With r2SCAN, we obtain for Li2AgUSe4 [P2/m] a largest spin moment within a sphere of 1.66 μB.
With r2SCAN+U, we obtain for PbMnP2O8 [C2/m] a largest spin moment within a sphere of 2.54 μB.
With r2SCAN+U, we obtain for Cu6La2Ba4O13 [Fmmm] a largest spin moment within a sphere of 0.59 μB and a best other order less best altermagnet of -15 meV per magnetic atom.
Calculations on Al2Zn5Ti4 [P2/m] with r2SCAN yield a largest spin moment within a sphere of 0.76 μB.
Calculations on HfMn5Al7 [Imm2] with r2SCAN yield a largest spin moment within a sphere of 2.69 μB.
With r2SCAN+U, we obtain for 1:2 ordered perovskite Nb2NiBa3O9 a largest spin moment within a sphere of 1.73 μB. Measurements on Nb2NiBa3O9 (P-3m1) find an ordered moment of 1.81 μB (for Ni, 2 K, neutron powder diffraction).
With r2SCAN, we obtain for Fe6LiGe4 [R-3m] a largest spin moment within a sphere of 2.58 μB and a best other order less best altermagnet of -299 meV per magnetic atom.
Calculations on KAg3MnC6N6 [P312] with r2SCAN yield a largest spin moment within a sphere of 4.22 μB.
Calculations on UHg2Tl2I6 [C2/m] with r2SCAN+rVV10 yield a largest spin moment within a sphere of 2.11 μB.
Calculations on VMgBO4 [Cmcm] with r2SCAN+U yield a largest spin moment within a sphere of 1.50 μB and a best other order less best altermagnet of -1.9 meV per magnetic atom.
With r2SCAN+rVV10, we obtain for FeMnTe2 [P-4m2] a largest spin moment within a sphere of 3.98 μB.
Calculations on Na3TlPu2Se6 [C2/m] with r2SCAN+rVV10 yield a largest spin moment within a sphere of 4.27 μB.
Calculations on Mn2Sc6Sb [Immm] with r2SCAN yield a largest spin moment within a sphere of 3.14 μB.
Calculations on RuCaF6 [C2/m] with r2SCAN+rVV10 yield a largest spin moment within a sphere of 1.15 μB.
Calculations on MgTi2MnIr2Al2 [P-4m2] with r2SCAN yield a largest spin moment within a sphere of 3.73 μB.
With r2SCAN+rVV10, we obtain for In4MnZnSe8 [P-4] a largest spin moment within a sphere of 4.26 μB.